Calculated properties

## K$_2$ScSbTe$_3$S (space group No. 6)
r²SCAN+rVV10 results
theoretical band gap: 1.64 eV

## RuRh3 (space group Pmmm)
GGA-PBEsol results
theoretical band gap: 0.00 eV

## Hf$_2$SnSb$_3$ (space group No. 115), +0.75% biaxial strain in the (100) plane
PET-OMAD-S (machine-learned potential) results
energy relative to the unstrained cell: 1.146 meV/atom
mean in-plane stress, positive in tension: 1.050 GPa

## MgCuAgHfTe4 (space group I-4)
GGA-PBEsol results
remark: doubtful
mean electronic relative permittivity: 9.355
long-wavelength refractive index (mean over directions): 3.059

## B$_3$NP$_2$ (space group No. 44), +1.2% uniaxial strain along [001]
r²SCAN results
volume: 9.7 Å³ per atom

## NaBaYWO6 (space group F-43m)
MS1 results
energy of formation: -2.79 eV per atom

## WPt$_2$Ni (space group No. 139), on the lattice of WRu2Ni
OFR2 results
net moment: 0.00 μB per atom

## HfTiZn (space group No. 129)
r²SCAN results
remark: without LO-TO splitting
top optical phonon: 246 cm⁻¹

## Cu$_2$GeS$_3$ (space group No. 44), -1.2% uniaxial strain along [001]
HSE results
volume: 18.6 Å³ per atom

## Al$_3$NP$_2$ (space group No. 156), -1% biaxial strain in the (0001) plane
PET-OMat-S+D3(BJ) (machine-learned potential) results
energy relative to the unstrained cell: 2.043 meV/atom
mean in-plane stress, positive in tension: -1.954 GPa

## MgCdBe$_4$Te$_6$ (space group No. 156)
SevenNet-0 (machine-learned potential) results
volume: 26.5 Å³ per atom

## TiPtS$_3$Te (space group No. 156)
HSE06+D3(BJ) results
elastic constant C33: 49.90 GPa
elastic constant C44: 24.54 GPa
Poisson's ratio (Hill average): 0.240

## ZnGa$_2$SnN$_4$ (space group No. 121)
PET-OMat-S (machine-learned potential) results
remark: without LO-TO splitting
top optical phonon: 626 cm⁻¹

## ZnTiO3 (space group R3c), on the lattice of ZnSnO3
HSE results
theoretical smallest direct gap: 4.840 eV
experimental value: unstrained ZnTiO3 (R-3): band gap 3.06 eV

## MgLi$_2$SiTe$_4$ (space group No. 121), -1% uniaxial strain along [100]
MACE-MPA-0 (machine-learned potential) results
volume: 30.8 Å³ per atom

## SrHfP$_2$O$_8$ (space group No. 164)
GGA-PBEsol results
hole mass (harmonic mean over directions): 2.082 m_e
shear modulus (Hill average): 44.50 GPa
Young's modulus (Hill average): 111.8 GPa
elastic constant C11: 179.6 GPa
elastic constant C12: 84.36 GPa

## ordered CaAs$_{0.25}$P$_{2.75}$ (space group No. 1), -2% biaxial strain in the (100) plane
r²SCAN results
longest distance from Ca to its first shell of neighbours: 3.800 Å
strain normal to the (100) plane: 1.190 %

## PbSn$_4$Se$_5$ (space group No. 166)
GGA-PBEsol results
volume: 26.7 Å³ per atom

## Be2Cd2Se3S (space group Cm)
WC results
remark: doubtful: it includes the strain energy of another functional's geometry
energy of formation: -0.68 eV per atom

## ordered Cd$_{0.5}$Hg$_{0.5}$S (space group No. 122), +1.5% biaxial strain in the (100) plane, other dimensions held
HSE results
theoretical smallest direct gap: 1.127 eV
energy relative to the unstrained cell: 4.387 meV/atom
mean in-plane stress, positive in tension: 1.765 GPa

## LiO (space group No. 187), at 8 GPa
HSE results
theoretical smallest direct gap: 4.463 eV
experimental value: LiO (P63/mmc) at ambient pressure: optical gap 3.0 eV (powder, 295 K, UV/Vis diffuse reflectance)

## Nb$_3$Se$_2$ (space group No. 166)
HSE results
theoretical band gap: 0.00 eV

## ordered Hg$_{0.2}$Zn$_{0.8}$Te (space group No. 160), +3% uniaxial strain along [1-100]
HSE results
lattice constant a: 4.491 Å
lattice constant c: 53.72 Å
density: 5.963 g/cm³
mean distance to the nearest neighbour: 2.678 Å
shortest distance from Te to its first shell of neighbours: 2.656 Å
longest distance from Te to its first shell of neighbours: 2.813 Å

## ZrGe2 (space group Cmcm)
MACE-MPA-0 (machine-learned potential) results
energy of formation: -0.61 eV per atom